Simulation summary

[rVV10] rhombohedral GST-124 (GeSb2Te4) (No. 160): calculated widest band gap in the vicinity of the Fermi level = 0.304 eV, calculated HOMO-LUMO gap = 0.304 eV
[DFT (PBEsol)] rhombohedral indium gallium zinc oxide (InGaZnO4) (No. 160), bismuth dopant on an indium site (Bi_In), substituted fraction x = 1/4: calculated widest band gap in the vicinity of the Fermi level = 1.123 eV, calculated HOMO-LUMO gap = 1.123 eV [experimental value: undoped InGaZnO4 (R-3m): band gap = 3.27 eV (powder, optical gap)]
[hybrid DFT (HSE06)] monoclinic Zn3SSe2 (No. 9): calculated widest band gap in the vicinity of the Fermi level = 2.681 eV, calculated HOMO-LUMO gap = 2.681 eV
[hybrid DFT (HSE06)] pseudowollastonite-type strontium metasilicate, indium dopant on a silicon site (In_Si) (site 1 of 2), substituted fraction x = 1/6: calculated widest band gap in the vicinity of the Fermi level = 4.562 eV, total magnetization of the cell = 1 μ_B, highest spin moment of any atom = 0.300 μ_B
[HSE12] rhombohedral ordered CdS0.875Se0.125 (No. 160), neutral native cadmium interstitial (Cd_i), 48-site supercell: calculated widest band gap in the vicinity of the Fermi level = 1.185 eV, calculated HOMO-LUMO gap = 0.659 eV
[hybrid DFT (HSE06)] BaNi2Sn2O7 (I4/mmm), F substituting for O (6-fold site), 1 in 14 (remark: not the ground state; doubtful: the moment doesn't fit the electron count, so bands are partly filled on this k-mesh): calculated widest band gap in the vicinity of the Fermi level = 1.539 eV, calculated HOMO-LUMO gap = 0.000 eV, total magnetization of the cell = 7.75 μ_B, highest spin moment of any atom = 1.702 μ_B
[HSE06+D3(BJ)] triclinic GeSbF5 (No. 1): calculated widest band gap in the vicinity of the Fermi level = 5.573 eV, calculated HOMO-LUMO gap = 5.573 eV
[hybrid DFT (HSE06)] YSc4AlN6 (P3m1), Sn substituting for Sc (site 3 of 4), 8.33% Sn: calculated widest band gap in the vicinity of the Fermi level = 1.208 eV, calculated HOMO-LUMO gap = 0.000 eV
[rSCAN] trigonal Cd2SrAs2 (No. 164), indium dopant on a cadmium site (In_Cd), substituted fraction x = 1/12: calculated widest band gap in the vicinity of the Fermi level = 0.271 eV, calculated HOMO-LUMO gap = 0.000 eV
[hybrid DFT (HSE06)] rhombohedral In3Sc4N7 (No. 146), lutetium dopant on a scandium site (Lu_Sc) (site 1 of 2), with 25% lutetium: calculated widest band gap in the vicinity of the Fermi level = 3.018 eV, calculated HOMO-LUMO gap = 3.018 eV
[hybrid DFT (HSE06)] tetragonal ordered Cd0.5Zn0.5S (No. 119), selenium dopant on a sulfur site (Se_S) (next to 2 Cd and 2 Zn), substituted fraction x = 1/16: calculated widest band gap in the vicinity of the Fermi level = 2.352 eV, calculated HOMO-LUMO gap = 2.352 eV
[DFT (r2SCAN)] trigonal PdLiKCl6 (No. 149), neutral argon interstitial (Ar_i), 27-site supercell: calculated widest band gap in the vicinity of the Fermi level = 1.627 eV, calculated HOMO-LUMO gap = 1.627 eV
[r²SCAN+rVV10] IrP2 (P21/c), Ni substituting for Ir, 1 in 12: calculated widest band gap in the vicinity of the Fermi level = 0.201 eV, calculated HOMO-LUMO gap = 0.000 eV [experimental value: undoped IrP2 (P21/c): optical gap = 1.1 eV (298 K)]
[hybrid DFT (HSE06)] orthorhombic ordered GaP0.125As0.875 (No. 42), neutral phosphorus antisite on the arsenic site (P_As) (site 1 of 3), 32-site supercell: calculated widest band gap in the vicinity of the Fermi level = 1.554 eV, calculated HOMO-LUMO gap = 1.554 eV
[hybrid DFT (HSE06)] cubic ZrMg2O4 (No. 227): calculated widest band gap in the vicinity of the Fermi level = 6.185 eV, calculated HOMO-LUMO gap = 6.185 eV
[HLE16] orthorhombic Ti2Mg2CaO7 (No. 44), neutral native titanium interstitial (Ti_i), 24-site supercell: calculated widest band gap in the vicinity of the Fermi level = 1.603 eV, calculated HOMO-LUMO gap = 0.000 eV
[LDA+U] monoclinic Ti3SiO8 (No. 6): calculated widest band gap in the vicinity of the Fermi level = 2.973 eV, calculated HOMO-LUMO gap = 2.973 eV
[r²SCAN+rVV10] indium orthovanadate-I: calculated widest band gap in the vicinity of the Fermi level = 3.349 eV, calculated HOMO-LUMO gap = 3.349 eV
[TM] tetragonal MnLu2Se4 (No. 141), hafnium dopant on a lutetium site (Hf_Lu), substituted fraction x = 1/8 (remark: doubtful: the moment doesn't fit the electron count, so bands are partly filled on this k-mesh): calculated widest band gap in the vicinity of the Fermi level = 0.511 eV, calculated HOMO-LUMO gap = 0.000 eV
[hybrid DFT (HSE06)] In2Ti2O7 (C2/m), S substituting for O (2-fold site), 1 in 21: calculated widest band gap in the vicinity of the Fermi level = 3.696 eV, calculated HOMO-LUMO gap = 3.696 eV
[HISS] Ag2InAlTe4 (I-4), Au substituting for Ag (site 1 of 2), 1 in 10: calculated widest band gap in the vicinity of the Fermi level = 1.831 eV, calculated HOMO-LUMO gap = 1.831 eV
[DFT (PBEsol)] CaZrTi2O7 (C2): calculated widest band gap in the vicinity of the Fermi level = 3.711 eV, calculated HOMO-LUMO gap = 3.711 eV
[HISS] chalcopyrite CdSnAs2 (I-42d): calculated widest band gap in the vicinity of the Fermi level = 0.546 eV, calculated HOMO-LUMO gap = 0.546 eV [experimental value: band gap = 0.26 eV]
[BEEF-vdW] cubic BaZrO3 (Pm-3m), Br substituting for O, 1 in 24: calculated widest band gap in the vicinity of the Fermi level = 3.130 eV, calculated HOMO-LUMO gap = 0.000 eV [experimental value: undoped BaZrO3 (cubic perovskite, Pm-3m): band gap = 5.3 eV]
[DFT (PBEsol)] monoclinic CdLiCsO2 (No. 12), neutral cadmium vacancy (V_Cd), 30-site supercell: calculated widest band gap in the vicinity of the Fermi level = 1.762 eV, calculated HOMO-LUMO gap = 0.000 eV
[DFT (PBEsol)] hafnium disulphide (HfS2), freestanding sheet: calculated widest band gap in the vicinity of the Fermi level = 1.102 eV, calculated HOMO-LUMO gap = 1.102 eV
[hybrid DFT (HSE06)] cubic nickel orthogermanate (Ni2GeO4) (No. 227), palladium dopant on a nickel site (Pd_Ni), substituted fraction x = 1/8: calculated widest band gap in the vicinity of the Fermi level = 2.392 eV, calculated HOMO-LUMO gap = 2.392 eV, highest spin moment of any atom = 1.724 μ_B
[hybrid DFT (HSE06)] K2TlSbCl6 (R3), neutral Cl vacancy (site 1 of 2), 30-atom cell: calculated widest band gap in the vicinity of the Fermi level = 1.849 eV, calculated HOMO-LUMO gap = 1.849 eV, total magnetization of the cell = 1 μ_B, highest spin moment of any atom = 0.402 μ_B
[SOGGA] wurtzite zinc(II) sulfide (No. 186), vanadium dopant on a zinc site, substituted fraction x = 1/24 (remark: doubtful): calculated widest band gap in the vicinity of the Fermi level = 1.218 eV [experimental value: undoped ZnS (2H, P63mc): band gap = 3.91 eV (2 K, gap at Gamma)]
[M05-2X] LiUO3 (R3c) (remark: doubtful): calculated widest band gap in the vicinity of the Fermi level = 7.909 eV
[hybrid DFT (HSE06)] monoclinic Pb2YSbO6 (No. 12): calculated widest band gap in the vicinity of the Fermi level = 3.377 eV, calculated HOMO-LUMO gap = 3.377 eV
[DFT (PBEsol)] Cu2HfSSe2 (P-1), neutral Cu-on-Hf antisite, 24-atom cell: calculated widest band gap in the vicinity of the Fermi level = 0.464 eV, calculated HOMO-LUMO gap = 0.000 eV